Simulation summary

BaGa6 (P4/mmm) | PET-MAD-S 1.6 (machine-learned potential) | elastic stiffness c44: 20.83 GPa | isotropic Poisson ratio (VRH): 0.268 | aggregate compressional wave velocity VP: 3.788 km/s | transverse elastic wave velocity in the polycrystal: 2.132 km/s | Debye temperature from elastic constants: 251.7 K
ZrSeTe (F-43m) | r2SCAN | theoretical density: 5.506 g/cm3 | ⟨dNN⟩: 2.775 Å | a: 11.29 Å | mean bond length between the Zr site and its 6 nearest neighbours: 2.810 Å
BaAgI3 (C2/m, #12) | PBEsol | atomic volume: 39.0 A^3/atom
ordered GeSe0.5Te0.5 (R3m, #160), (0001) plane strained biaxially by +3% | rev-vdW-DF2 | computed Eg (direct): 0.989 eV
TiPtS3Te (P3m1, #156) | r2SCAN+rVV10 (remark: without LO-TO splitting) | ω_max(Γ): 362 cm-1
LiSe (Immm, #71) | PBEsol | atomic volume: 18.8 A^3/atom
MgAgAs (P4/nmm, #129), in the MgAgSb lattice | PET-MAD-S 1.6 (machine-learned potential) (remark: without LO-TO splitting) | ω_max(Γ): 206 cm-1
SrGaN (P4/nmm, #129) | PBEsol | ρλ product along [001]: 51.96 10⁻¹⁶ Ω m²
MnCoAl (P4/nmm, #129) | WC | net spin moment: 0.50 Bohr magnetons per atom
Ca2HgSi (Fm-3m) | r2SCAN | atomic volume: 24.9 A^3/atom
SrSc2Se4 (Fd-3m, #227), in the SrLu2Se4 lattice | PBEsol (remark: without LO-TO splitting) | ω_max(Γ): 244 cm-1
IrO2 (P42/mnm), +1% uniaxial strain along [110] | mBEEF | atomic volume: 10.6 A^3/atom; vs observed: unstrained IrO2 (P42/mnm): volume 10.68 Å³/atom (diffraction)
BaSrPCl (R3m, #160) | r2SCAN | E_f: -1.94 eV atom⁻¹
YIr2Sn (I4/mmm) | r2SCAN+rVV10 | computed VBM–CBM gap: 0.00 eV
alpha-PbO2-type SnO2 (Pbcn, #60), (001) plane strained biaxially by +2.4% | HSE06 | computed Eg (direct): 2.814 eV; vs observed: SnO2 (Pbcn): band gap 3.74 eV (film, optical transmission)
Ti3Se5S (P31m) | rVV10 | atomic volume: 22.0 A^3/atom
SnCl3 (R-3) | RPA@r2SCAN | E_f: -1.00 eV atom⁻¹
RhPdZnGa (P4mm, #99) | r2SCAN+D3(BJ)-ATM | E_f: -0.64 eV atom⁻¹
Mg3Zn3S4Se2 (P3m1, #156) | PET-MAD-S 1.6 (machine-learned potential) | Hill-averaged shear modulus GH: 24.07 GPa | Young's modulus (Voigt–Reuss–Hill average): 63.84 GPa | elastic stiffness c11: 96.20 GPa | elastic stiffness c12: 46.91 GPa | elastic stiffness c13: 39.45 GPa | elastic stiffness c33: 106.2 GPa
ZnSbO2I (P2_1/m, #11) | PBEsol | theoretical density: 5.665 g/cm3 | ⟨dNN⟩: 2.135 Å | a: 6.943 Å | cell parameter along the b axis: 4.081 Å | length of lattice vector c: 7.175 Å | angle between the a and c axes of the conventional cell: 93.90 degrees
LaGe (P2_1/m, #11) | HISS | atomic volume: 26.9 A^3/atom; vs observed: LaGe (Cmcm): volume 26.46 Å³/atom (diffraction)
YAgO2 (P6_3/mmc, #194), at 4 GPa | r2SCAN | computed VBM–CBM gap: 2.96 eV
BaAg5 (F-43m) | WC | computed VBM–CBM gap: 0.00 eV
Sr2SBr2 (R-3m, #166) | vdW-DF-cx | lowest optical phonon frequency at Γ (imaginary shown as negative): 57.88 cm-1